(ClF2)(BF4) (P21/c): theory against experiment

### Volume
| source | value | notes |
|---|---|---|
| r2SCAN+rVV10 | 12.89 Å³/atom | calculated |
| lab | 13.72 Å³/atom | diffraction |